1. In2Ga2AsSb3 (#25): SG4 shear modulus (Hill average) 23.56 GPa, Young's modulus (Hill average) 61.10 GPa, Poisson's ratio (Hill average) 0.297, Vickers hardness (empirical estimate) 3.557 GPa, longitudinal speed of sound in a polycrystal 3.805 km/s, transverse speed of sound in a polycrystal 2.045 km/s
2. Mo2Ru3Al (Cmmm), on the lattice of Nb2Ru3Al: HSE06 theoretical band gap 0.00 eV
3. Hg3SbAs2P3 (#157): LDA (remark: doubtful: it includes the strain energy of another functional's geometry) energy of formation 0.17 eV per atom
4. Fe2Pd4CuPt (#65), at 4 GPa: r2SCAN net moment 1.00 μB per atom
5. RhCuAl4 (#166): r2SCAN resistivity times mean free path, ρλ (along c) 12.49 10⁻¹⁶ Ω m²
6. Ba2MgS2Br2 (#139), +1% isotropic strain within the (100) plane: HSE06 theoretical band gap 3.37 eV
7. 3R-AgAlO2, +4.5% [0001]/[11-20] shear strain: SG4 (remark: without LO-TO splitting) top optical phonon 691 cm⁻¹ [observed: unstrained AgAlO2 (3-layer polytype, R-3m): highest zone-centre phonon 711 cm⁻¹ (powder, Raman)]
8. MgZn3Ge2O8 (#8): r2SCAN mean distance from Mg to its 4 nearest neighbours 2.065 Å, mean distance from Zn to its 4 nearest neighbours 2.074 Å
9. InGa2Al2As5 (#160): PBEsol mean electron mass 0.04 electron masses
10. LiScNiSi (#216), +2.4% isotropic strain within the (001) plane: HSE06 theoretical band gap 0.84 eV
11. Ni2GaSb (#187), same cell size and shape as Ni2SnSb: TM theoretical band gap 0.00 eV
12. ZnIn6SiN8 (#111): r2SCAN (remark: doubtful: the gap is so narrow that the bands may be inverted) hole mass (harmonic mean over directions) 0.117 m_e
13. L12 TiPd3, +2% isotropic strain within the (001) plane: HSE06 theoretical band gap 0.00 eV
14. MgCN2 (#166), -0.5% strain applied along the [0001] axis: HSE06 lattice constant a 3.275 Å, lattice constant c 14.03 Å, density 2.458 g/cm³, mean distance to the nearest neighbour 1.465 Å, shortest distance from C to its first shell of neighbours 1.221 Å, longest distance from C to its first shell of neighbours 1.221 Å [observed: unstrained MgCN2 (R-3m): a = 3.273, c = 14.128 Å (powder X-ray diffraction)]
15. AlInWO6 (#149): r2SCAN-L hole mass (harmonic mean over directions) 0.976 m_e
16. Sn4BN3 (#221): r2SCAN+SOC energy of formation 0.58 eV per atom
17. W2Si (#164): BEEF-vdW energy of formation 0.21 eV per atom
18. MgRu2Al3 (#123): WC density of states within about 0.2 eV of the Fermi level 0.234 states/eV per atom
19. WC-type NbN (#187), uniaxial ε_[11-20] = -3%, ε⊥ = 0: PET-OMat-S (machine-learned potential) (remark: without LO-TO splitting) top optical phonon 563 cm⁻¹
20. Cu2PdZn4 (I4/mmm): HSE06 lowest optical phonon at the zone centre (negative if imaginary) 43.06 cm⁻¹
21. AgBC4N4 (#215): r2SCAN+D3(BJ)-ATM (remark: without LO-TO splitting) top optical phonon 2325 cm⁻¹
22. ZnHfSb (P4/nmm): r2SCAN density of states within about 0.2 eV of the Fermi level 0.370 states/eV per atom
23. BaY2O4 (#227), under biaxial strain of +2.25% in the (110) plane, other dimensions fixed: PBEsol energy relative to the unstrained cell 12.52 meV/atom, mean in-plane stress, positive in tension 5.219 GPa
24. AgGaC4N4 (P-43m): WC volume 23.0 Å³ per atom
25. Mg2CdZnTe4 (#115), at 3 GPa: r2SCAN (remark: doubtful: two programs disagree under PBEsol) birefringence (extraordinary less ordinary index) -0.016
26. Sr2RuAlO6 (Fm-3m), +1.5% biaxial strain in the (001) plane: HSE06 (remark: not the ground state) density 5.751 g/cm³, mean distance to the nearest neighbour 2.077 Å, shortest distance from Al to its first shell of neighbours 1.874 Å, longest distance from Al to its first shell of neighbours 1.947 Å, strain normal to the (001) plane -1.100 %
27. AgSn2Te3 (#71): PBEsol volume 28.0 Å³ per atom
28. Ag2ZnSnTe4 (I-42m): r2SCAN volume 32.2 Å³ per atom
29. Ta2AgPd3 (#6): SevenNet-0 (machine-learned potential) elastic Debye temperature 222.9 K
30. InAl3SbAs3 (#6), same cell size and shape as InGa3SbAs3: HSE06 theoretical band gap 1.38 eV
31. Ni5ZnAl2 (#65): PBEsol energy of formation -0.48 eV per atom
32. Y3Co2Ga (P4/mmm), -0.75% biaxial strain in the (001) plane: PBEsol volume 19.2 Å³ per atom